First-principles data

Task: estimate the HISS result for AgIn2NaTe4(100) surface (space group I-42m, #121) (16.0 Å thick film).
Answer: E_vac − E_CBM 4.4 eV

Task: estimate the DFT-HSE06 result for B1 potassium bromide(001) surface (19.7 Å thick film).
Answer: E_vac − E_CBM 1.3 eV
Measurements on KBr (Fm-3m) find an electron affinity of 0.9 eV (published photoelectric threshold minus luminescence-excitation gap).